[HSEsol] EuCdGeSe4 in Ama2: average volume per atom = 26.8 Å³/atom
[PBEsol] L12 Pd3La in Pm-3m: average volume per atom = 17.9 Å³/atom; vs measured: volume 18.98 Å³/atom (diffraction)
[PBE] FeK2Ge3Se8 in P21: average volume per atom = 30.9 Å³/atom; vs measured: volume 28.22 Å³/atom (153 K, diffraction)
[vdW-DF3-opt2] Eu3S4 in I-43d: average volume per atom = 21.8 Å³/atom; vs measured: volume 22.14 Å³/atom (diffraction)
[OFR2] Heusler SnMnNi2 in Fm-3m: average volume per atom = 13.4 Å³/atom; vs measured: volume 13.91 Å³/atom (diffraction)
[PBE+D3] V2CaO6 in C2/m: average volume per atom = 13.9 Å³/atom
[PBEsol] cubic Laves phase Cr2Nb: average volume per atom = 13.5 Å³/atom; vs measured: volume 14.13 Å³/atom (diffraction)
[PBE0] PbCl2-type ThS2 in Pnma: average volume per atom = 22.3 Å³/atom; vs measured: volume 22.25 Å³/atom (diffraction)